{"compound": "Bi2TeO6", "space_group": "Cmce", "system": "at p = 3 GPa", "method": "DFT (r2SCAN)", "lattice constant a [Å]": 5.351, "lattice constant b [Å]": 16.40, "lattice constant c [Å]": 5.369, "density [g/cm³]": 9.042, "mean distance to the nearest neighbour [Å]": 2.054, "shortest distance from Te to its first shell of neighbours [Å]": 1.864}
{"compound": "Al3Ga4N4P3", "space_group": "Imm2", "system": "+1.5% strain applied along the [010] axis", "method": "r²SCAN+rVV10", "lattice constant a [Å]": 3.476, "lattice constant b [Å]": 3.530, "lattice constant c [Å]": 33.38, "density [g/cm³]": 4.126, "mean distance to the nearest neighbour [Å]": 2.084, "shortest distance from P to its first shell of neighbours [Å]": 2.279}
{"compound": "Ag5Al6", "space_group": "Immm", "method": "DFT (PBEsol)", "lattice constant a [Å]": 4.223, "lattice constant b [Å]": 6.992, "lattice constant c [Å]": 12.52, "density [g/cm³]": 6.299, "mean distance to the nearest neighbour [Å]": 2.688, "shortest distance from Al to its first shell of neighbours [Å]": 2.653}
{"compound": "Pd3Al", "space_group": "I4/mmm", "method": "DFT (r2SCAN)", "lattice constant a [Å]": 4.011, "lattice constant c [Å]": 7.262, "density [g/cm³]": 9.842, "mean distance to the nearest neighbour [Å]": 2.705}
{"compound": "hexagonal Laves phase YOs2", "system": "+3.6% equibiaxial strain in (0001)", "method": "DFT (r2SCAN)", "lattice constant a [Å]": 5.462, "lattice constant c [Å]": 8.514, "density [g/cm³]": 14.17, "mean distance to the nearest neighbour [Å]": 2.782, "shortest distance from Y to its first shell of neighbours [Å]": 3.084, "longest distance from Y to its first shell of neighbours [Å]": 3.348, "experiment": "unstrained YOs2 (MgZn2 type (C14), P63/mmc): a = 5.307, c = 8.786 Å"}
{"compound": "ordered Zr0.75Ti0.25Se0.5Te1.5", "space_group": "P2/m", "method": "r²SCAN+D3(BJ)", "lattice constant a [Å]": 9.415, "lattice constant b [Å]": 3.883, "lattice constant c [Å]": 9.467, "density [g/cm³]": 5.974, "mean distance to the nearest neighbour [Å]": 2.760, "β of the conventional cell [°]": 90.96}
{"compound": "Pb3SnSe3Te", "space_group": "Amm2", "system": "-1% equibiaxial strain in (001)", "method": "DFT (r2SCAN)", "lattice constant a [Å]": 4.360, "lattice constant b [Å]": 12.34, "lattice constant c [Å]": 8.873, "density [g/cm³]": 7.685, "mean distance to the nearest neighbour [Å]": 3.048, "shortest distance from Sn to its first shell of neighbours [Å]": 3.007}
{"compound": "Ta7Pt6", "space_group": "R-3m", "method": "DFT (r2SCAN)", "lattice constant a [Å]": 5.216, "lattice constant c [Å]": 27.70, "density [g/cm³]": 18.60, "mean distance to the nearest neighbour [Å]": 2.678, "shortest distance from Pt to its first shell of neighbours [Å]": 2.574, "longest distance from Pt to its first shell of neighbours [Å]": 3.170}
{"compound": "Ni8B3C", "space_group": "P422", "system": "+2.4% equibiaxial strain in (110)", "method": "DFT (r2SCAN)", "lattice constant a [Å]": 4.902, "lattice constant c [Å]": 4.372, "density [g/cm³]": 8.131, "mean distance to the nearest neighbour [Å]": 2.096, "shortest distance from B to its first shell of neighbours [Å]": 2.072, "longest distance from B to its first shell of neighbours [Å]": 2.186}
{"compound": "M-Nb2O5", "space_group": "I4/mmm", "system": "+1% uniaxial strain along [110]", "method": "hybrid DFT (HSE06)", "lattice constant a [Å]": 20.48, "lattice constant c [Å]": 3.775, "density [g/cm³]": 4.458, "mean distance to the nearest neighbour [Å]": 1.848, "shortest distance from O to its first shell of neighbours [Å]": 1.758, "longest distance from O to its first shell of neighbours [Å]": 2.010, "experiment": "unstrained Nb2O5 (M, I4/mmm): a = 20.44 Å (single crystal, single-crystal X-ray diffraction), density 4.4 g/cm³ (X-ray density)"}
{"compound": "WO3", "space_group": "Pm-3m", "system": "at 20 GPa", "method": "hybrid DFT (HSE06)", "lattice constant a [Å]": 3.709, "density [g/cm³]": 7.546, "mean distance to the nearest neighbour [Å]": 1.854, "shortest distance from W to its first shell of neighbours [Å]": 1.854, "longest distance from W to its first shell of neighbours [Å]": 1.854, "change in volume [%]": -6.275, "experiment": "WO3 (P21/c) at ambient pressure: density 7.16 g/cm³ (specific gravity); WO3 (Pm-3m) at ambient pressure: a = 3.772 Å (powder)"}
{"compound": "Sb3AsP12", "space_group": "R3m", "method": "r²SCAN+rVV10", "lattice constant a [Å]": 7.130, "lattice constant c [Å]": 23.47, "density [g/cm³]": 3.914, "mean distance to the nearest neighbour [Å]": 2.384}
{"compound": "GaBNSb", "space_group": "P3m1", "system": "at p = 1.5 GPa", "method": "r²SCAN+rVV10", "lattice constant a [Å]": 3.242, "lattice constant c [Å]": 19.89, "density [g/cm³]": 5.952, "mean distance to the nearest neighbour [Å]": 1.987, "shortest distance from Ga to its first shell of neighbours [Å]": 1.903, "longest distance from Ga to its first shell of neighbours [Å]": 3.571}
{"compound": "BaZnGa2Ge", "space_group": "F222", "system": "I-4m2 configuration", "method": "DFT (r2SCAN)", "lattice constant a [Å]": 6.453, "lattice constant b [Å]": 6.469, "lattice constant c [Å]": 10.64, "density [g/cm³]": 6.205, "mean distance to the nearest neighbour [Å]": 2.802}
{"compound": "BeCdGe2As4", "space_group": "I-4", "method": "DFT (r2SCAN)", "lattice constant a [Å]": 5.664, "lattice constant c [Å]": 11.21, "density [g/cm³]": 5.230, "mean distance to the nearest neighbour [Å]": 2.375}
{"compound": "Nb4Ta3Mo2", "space_group": "P-3m1", "system": "at 6 GPa", "method": "DFT (r2SCAN)", "lattice constant a [Å]": 4.599, "lattice constant c [Å]": 8.304, "density [g/cm³]": 12.08, "mean distance to the nearest neighbour [Å]": 2.743, "shortest distance from Nb to its first shell of neighbours [Å]": 2.748, "longest distance from Nb to its first shell of neighbours [Å]": 2.832}
{"compound": "Mg3Hg2STe4", "space_group": "R3m", "system": "+2% uniaxial strain along [1-100]", "method": "hybrid DFT (HSE06)", "lattice constant a [Å]": 4.555, "lattice constant c [Å]": 54.82, "density [g/cm³]": 5.217, "mean distance to the nearest neighbour [Å]": 2.729, "shortest distance from Te to its first shell of neighbours [Å]": 2.769, "longest distance from Te to its first shell of neighbours [Å]": 2.835}
{"compound": "Sr4CuAg3Zn2", "space_group": "Cm", "method": "DFT (r2SCAN)", "lattice constant a [Å]": 7.644, "lattice constant b [Å]": 9.652, "lattice constant c [Å]": 7.623, "density [g/cm³]": 5.406, "mean distance to the nearest neighbour [Å]": 2.841, "β of the conventional cell [°]": 108.5}
{"compound": "SrBi3Fe3TiO12", "space_group": "R3", "method": "hybrid DFT (HSE06)", "lattice constant a [Å]": 5.577, "lattice constant c [Å]": 27.82, "density [g/cm³]": 7.457, "mean distance to the nearest neighbour [Å]": 2.002}
{"compound": "CsMn2F5", "space_group": "Imma", "method": "PBE+U", "lattice constant a [Å]": 6.724, "lattice constant b [Å]": 7.890, "lattice constant c [Å]": 11.24}
{"compound": "Ca2Eu2Ni3B5", "space_group": "C2/m", "method": "PBE+U", "lattice constant a [Å]": 12.19, "lattice constant b [Å]": 3.863, "lattice constant c [Å]": 10.43, "β of the conventional cell [°]": 115.4}
{"compound": "Ni2Se3", "space_group": "R-3", "system": "-1% equibiaxial strain in (0001)", "method": "DFT (r2SCAN)", "lattice constant a [Å]": 6.138, "lattice constant c [Å]": 15.83, "density [g/cm³]": 6.835, "mean distance to the nearest neighbour [Å]": 2.397, "shortest distance from Se to its first shell of neighbours [Å]": 2.390, "longest distance from Se to its first shell of neighbours [Å]": 2.454}
{"compound": "InGa6Sb5As2", "space_group": "R3m", "system": "+1.5% biaxial strain in the (0001) plane", "method": "DFT (r2SCAN)", "lattice constant a [Å]": 4.357, "lattice constant c [Å]": 73.04, "density [g/cm³]": 5.360, "mean distance to the nearest neighbour [Å]": 2.598, "shortest distance from In to its first shell of neighbours [Å]": 2.663, "longest distance from In to its first shell of neighbours [Å]": 2.834}
{"compound": "Kr", "space_group": "P63/mmc", "method": "HSE06+D3", "lattice constant a [Å]": 4.284, "lattice constant c [Å]": 6.997, "density [g/cm³]": 2.502, "mean distance to the nearest neighbour [Å]": 4.284, "shortest distance from Kr to another atom [Å]": 4.284, "experiment": "Kr (P63/mmc): a = 4 Å (film, 26 K); Kr (solid, Fm-3m): density 3.07 g/cm³ (solidified gas)"}
{"compound": "ordered Hf0.25Ti0.75Se2", "space_group": "C2/m", "system": "at p = 1.5 GPa", "method": "DFT (r2SCAN)", "lattice constant a [Å]": 11.45, "lattice constant b [Å]": 7.215, "lattice constant c [Å]": 6.445, "density [g/cm³]": 5.951, "mean distance to the nearest neighbour [Å]": 2.515, "shortest distance from Se to its first shell of neighbours [Å]": 2.505}
{"compound": "ZrCo5NiGe6", "space_group": "Cmm2", "system": "-1% equibiaxial strain in (010)", "method": "DFT (r2SCAN)", "lattice constant a [Å]": 5.036, "lattice constant b [Å]": 8.723, "lattice constant c [Å]": 7.656, "density [g/cm³]": 8.693, "mean distance to the nearest neighbour [Å]": 2.421, "shortest distance from Ge to its first shell of neighbours [Å]": 2.391}
{"compound": "Y5HfZn6", "space_group": "Immm", "method": "DFT (r2SCAN)", "lattice constant a [Å]": 4.972, "lattice constant b [Å]": 6.981, "lattice constant c [Å]": 14.95, "density [g/cm³]": 6.499, "mean distance to the nearest neighbour [Å]": 2.940}
{"compound": "CoNi2Se4", "space_group": "C2/m", "method": "DFT (r2SCAN)", "lattice constant a [Å]": 11.88, "lattice constant b [Å]": 3.572, "lattice constant c [Å]": 6.119, "density [g/cm³]": 7.177, "mean distance to the nearest neighbour [Å]": 2.387, "β of the conventional cell [°]": 118.7}
{"compound": "Ba3Au2Zn2P4", "space_group": "P-3m1", "system": "-1% equibiaxial strain in (0001)", "method": "DFT (r2SCAN)", "lattice constant a [Å]": 4.276, "lattice constant c [Å]": 16.68, "density [g/cm³]": 6.666, "mean distance to the nearest neighbour [Å]": 2.692, "shortest distance from Ba to its first shell of neighbours [Å]": 3.232, "longest distance from Ba to its first shell of neighbours [Å]": 3.685}
{"compound": "Zr3Ge4", "space_group": "Cmcm", "system": "-1% equibiaxial strain in (100)", "method": "DFT (r2SCAN)", "lattice constant a [Å]": 3.805, "lattice constant b [Å]": 9.958, "lattice constant c [Å]": 13.73, "density [g/cm³]": 7.205, "mean distance to the nearest neighbour [Å]": 2.686, "shortest distance from Ge to its first shell of neighbours [Å]": 2.595}
{"compound": "Hf2ZrSnS8", "space_group": "P1", "system": "at p = 1 GPa", "method": "r²SCAN+D3(BJ)", "lattice constant a [Å]": 6.841, "lattice constant b [Å]": 7.251, "lattice constant c [Å]": 11.18, "density [g/cm³]": 5.185, "mean distance to the nearest neighbour [Å]": 2.529, "shortest distance from Zr to its first shell of neighbours [Å]": 2.537}
{"compound": "VPdTe4", "space_group": "Cm", "method": "r²SCAN+rVV10", "lattice constant a [Å]": 13.60, "lattice constant b [Å]": 3.884, "lattice constant c [Å]": 6.401, "density [g/cm³]": 7.151, "mean distance to the nearest neighbour [Å]": 2.661, "β of the conventional cell [°]": 113.5}